First-principles data

Q: What does HSE06+D3(BJ) give for TeS2 [P-3m1] (+1.5% biaxial strain in the (0001) plane)?
A: The computed electronic band gap is 0.40 eV.

Task: estimate the DFT (PBEsol) result for TiIrGe [P-6m2] (-0.75% uniaxial strain along [0001]).
Answer: V/N 14.6 A^3/atom

Q: What does HSE06 hybrid DFT give for Mg2HgZn3Te6 [#156]?
A: The V/N is 31.6 A^3/atom.

Q: What does DFT (PBEsol) give for ErWO4 [#65]?
A: The largest atomic spin magnetic moment is 2.650 μ_B.

Q: What does r2SCAN meta-GGA give for GaAlAs2 [#11]?
A: The lowest optical phonon frequency at Γ (imaginary shown as negative) is 54.44 cm^-1, the lattice thermal conductivity (κxx + κyy + κzz)/3 at 300 K is 32.36 W/mK and the isotopically pure lattice thermal conductivity κ_pure at 300 K, averaged over x, y and z is 32.87 W/mK.
When Al0.5Ga0.5As (alloy, F-43m) is measured, the thermal conductivity is 11 W/(m K) (alloy).

Task: estimate the TPSS result for L11 PtPd.
Answer: V/N 15.1 A^3/atom

Task: estimate the PET-OMat-S (machine-learned potential) result for MgCu2GeSe4 [#121].
Answer: lowest optical phonon frequency at Γ (imaginary shown as negative) 58.06 cm^-1

Q: What does DFT (PBEsol) give for BaAg2HfSe3S [#1]?
A: The cell length a is 6.418 Å, the unit-cell parameter b is 6.444 Å, the c lattice constant is 6.651 Å, the crystal density is 6.308 g/cc and the mean nearest-neighbour (NN) spacing is 2.578 Å.

Q: What does N12 give for Y2ZrIr3 [#164]?
A: The formation energy from the elements is -0.76 eV per atom.

Q: What does GFN1-xTB (tight binding) give for Ga2Al3As5 [#160] (at 4 GPa)?
A: The V/N is 21.4 A^3/atom.

Q: What does DFT (PBEsol) give for LiAlS2 [P-4m2] (remark: without LO-TO splitting)?
A: The maximum zone-center phonon frequency (no LO-TO splitting) is 487 cm^-1.

Task: estimate the PET-OMat-S (machine-learned potential) result for BeHgZn2S4 [#121].
Answer: arithmetic mean of the Voigt and Reuss shear moduli 33.83 GPa, Hill Young's modulus EH 87.21 GPa, C11 100.9 GPa, C12 56.31 GPa, C13 53.80 GPa and C33 91.64 GPa

Q: What does r2SCAN+D3(BJ)-ATM give for Sn2ZrTiS4Se4 [#12]?
A: The N(E) within ~0.4 eV of EF is 0.181 states/eV per atom.

Task: estimate the r2SCAN meta-GGA result for Ag2HgGeS2Te2 [#5].
Answer: mh* (harmonic average over directions) 0.642 m_0

Task: estimate the HSE06 hybrid DFT result for ZrAuGe2 [#129] (on the lattice of ZrCuGe2) (remark: without LO-TO splitting).
Answer: maximum zone-center phonon frequency (no LO-TO splitting) 260 cm^-1

Task: estimate the HSE06 hybrid DFT result for Ca2SnF8 [#12].
Answer: ⟨dNN⟩ (Ca site, 8-fold coordination) 2.413 Å

Q: What does DFT (PBEsol) give for MgTaPd6 [P4/mmm]?
A: The intrinsic resistivity at 300 K is 15.1 μΩ-cm.

Task: estimate the r2SCAN meta-GGA result for otavite (CdCO3) (at 6 GPa).
Answer: bulk modulus 134 GPa
In experiments on CdCO3 (R-3c) at ambient pressure, the bulk modulus is 97 GPa.

Task: estimate the DFT (PBEsol) result for ScNaSSe [#160] (remark: without LO-TO splitting).
Answer: maximum zone-center phonon frequency (no LO-TO splitting) 328 cm^-1

Task: estimate the r2SCAN meta-GGA result for Mg2SiTe4 [#121].
Answer: computed electronic band gap 1.89 eV

Q: What does HSE06 hybrid DFT give for Bi2Te2Se [#71]?
A: The computed direct gap Eg,dir is 0.618 eV.
As measured, Bi2Te2Se (R-3m) has a band gap of 0.3 eV (n-type).

Q: What does QSGW give for rutile GeO2 [P42/mnm] (-1% uniaxial strain along [001])?
A: The computed direct gap Eg,dir is 5.414 eV.
Experiment gives unstrained GeO2 (rutile, P42/mnm) a band gap of 4.68 eV (10 K, optical absorption).

Task: estimate the HSE06 hybrid DFT result for Bi2OS2 [#72].
Answer: computed electronic band gap 2.09 eV
When Bi2OS2 (P4/nmm) is measured, the optical gap is 0.99 eV (from a Tauc plot that assumes a direct transition, at an unstated temperature, by diffuse reflectance, on a powder).

Task: estimate the r2SCAN+D3(BJ) result for HfSn3S3Se5 [#156].
Answer: mh* (harmonic average over directions) 0.583 m_0

Task: estimate the DFT (PBEsol) result for Sc2AsN [#123].
Answer: bulk modulus 122 GPa

Q: What does PET-MAD-S 1.6 (machine-learned potential) give for AuAg2In [#47]?
A: The arithmetic mean of the Voigt and Reuss shear moduli is 17.85 GPa, the Hill Young's modulus EH is 49.77 GPa and the Hill-averaged Poisson ratio is 0.395.

Q: What does HISS give for LaCoRh [#74] (on the lattice of LaIrRh)?
A: The total magnetic moment per atom is 0.60 μB/atom.

Task: estimate the DFT (PBEsol) result for ZnSe (+4.5% uniaxial strain along [110]).
Answer: V/N 22.7 A^3/atom
As measured, unstrained ZnSe (F-43m) has a volume of 22.76 Å³/atom (diffraction).

Task: estimate the HSE06 hybrid DFT result for alpha-SrSiO3 [C2/c] (-1.6% biaxial strain in the (100) plane) (remark: without LO-TO splitting).
Answer: maximum zone-center phonon frequency (no LO-TO splitting) 1170 cm^-1

Task: estimate the HSE06 hybrid DFT result for Ga4P3N [#221].
Answer: computed electronic band gap 0.00 eV

Task: estimate the MACE-MPA-0 (machine-learned potential) result for Ba3TaNbO8 [#160].
Answer: highest Gamma-point phonon wavenumber of the calculated cell 822.6 cm^-1

Task: estimate the r2SCAN+rVV10 result for P4SeS [P-1].
Answer: mh* (harmonic average over directions) 0.542 m_0 and mixing enthalpy with respect to P21/m P2Se and P21/m P2S -1.690 meV atom⁻¹